[r2SCAN] calcium iodide (space group #58), (001) facet, 9.1 Å film: EA = 2.15 eV
[r2SCAN] B20 CoGe (space group P213): average volume per atom = 12.0 Å³ per atom
[PBE] AgAl (space group P-6m2): unit-cell parameter a = 2.978 Å, unit-cell parameter c = 4.408 Å, density = 6.614 g/cc, avg. NN distance r_NN = 2.795 Å, Al–neighbour distance averaged over the 12 closest atoms = 2.887 Å
[PBE+D3(BJ)] TlGaSeTe (space group P3m1), sheet, 2 layers: calculated band gap = 0.71 eV
[PBEsol] HfZrAu4 (space group C2/m), (100) surface, 8.7 Å film: workfunction = 5.27 eV
[MACE-MPA-0 (machine-learned potential)] cadmium thioaluminate (space group #141), substitutional chlorine impurity at the sulfur site, 1 in 16: substitution energy E_sub = -0.16 eV
[PBEsol] α-quartz silica (space group #154), (0001) facet, 9.1 Å film: EA = 4.66 eV [experimental value: SiO2 (amorphous): electron affinity = 0.9 eV (300 K, approximate)]
[PBEsol] Y3ScGaInN6 (space group #8): calculated band gap = 0.83 eV
[LDA] double perovskite Ba2ZnMoO6, neutral antisite zinc on the molybdenum sublattice, 40-atom cell, from the pure elements (remark: doubtful: it includes the strain energy of another functional's geometry): E_f = 9.81 eV
[r2SCAN] RuCoAl2 (space group P4/mmm), neutral Al-on-Co antisite, 32-atom cell: average DOS within approximately ±0.4 eV of the Fermi level = 0.462 states/eV per atom
[optB88-vdW] LaYC2I2 (space group #8), free-standing 2D crystal, 1 layer: cleaving energy = 0.27 J m-2
[HSE06] Hf2TiS6 (space group C2/m), sheet, 1 layer: calculated minimum direct band gap = 1.501 eV
[PBE+D3(BJ)] MnGaAlSe4 (space group R3m): average DOS within approximately ±0.2 eV of the Fermi level = 0.241 states/eV per atom, spin polarization near E_F = 19.30 %, maximum site-projected spin moment = 4.022 μB
[r2SCAN] Pb3STe2 (space group #139), neutral oxygen interstitial defect, 30-atom cell, from the pure elements (remark: doubtful: it includes the strain energy of another functional's geometry): E_f = 1.05 eV
[LDA] Zr2Ti2CN3 (space group #166), substitutional fluorine impurity at the nitrogen site (next to 3 Ti and 3 Zr), 1 in 12 (remark: doubtful: it includes the strain energy of another functional's geometry): substitution energy E_sub = 0.00 eV
[LDA] Ta4NbC5 (space group #139), substitutional nitrogen impurity at the carbon site (next to 6 Ta), 20% N: average DOS within approximately ±0.4 eV of the Fermi level = 0.346 states/eV per atom
[r²SCAN+rVV10] ThNi2B2C (space group #139), substitutional iron impurity at the nickel site, 1 in 10: average DOS within approximately ±0.4 eV of the Fermi level = 0.478 states/eV per atom
[HSEsol] PZT 50/50 (space group #38), (010) facet, 12.0 Å film: valence band maximum below the vacuum level = 6.24 eV
[PBEsol] antifluorite magnesium germanide (space group #225), (111) facet, 11.0 Å film: γ_surf = 0.65 J m-2
[r²SCAN+rVV10] FeCo2Pt (space group #47), neutral antisite cobalt on the platinum sublattice, 32-atom cell: average DOS within approximately ±0.4 eV of the Fermi level = 0.869 states/eV per atom, spin polarization near E_F = -70.15 %, total magnetic moment per cell = 57.52 μB, maximum site-projected spin moment = 2.989 μB
[HSE06@PBE] matlockite PbFCl, (100) facet, 4.0 Å film: calculated minimum direct band gap = 4.960 eV [experimental value: bulk PbFCl (P4/nmm): band gap = 5.2 eV (single crystal, reflection spectroscopy)]
[LAK] GaAlAsSb (space group #156): calculated minimum direct band gap = 0.932 eV
[MACE-MPA-0 (machine-learned potential)] Ta6GeSi (space group #200), substitutional indium impurity at the silicon site, 1 in 4: substitution energy E_sub = 2.02 eV
[PBE] MgZnO2 (space group Pmn21), neutral Zn interstitial, 32-atom cell, from the pure elements: E_f = 3.61 eV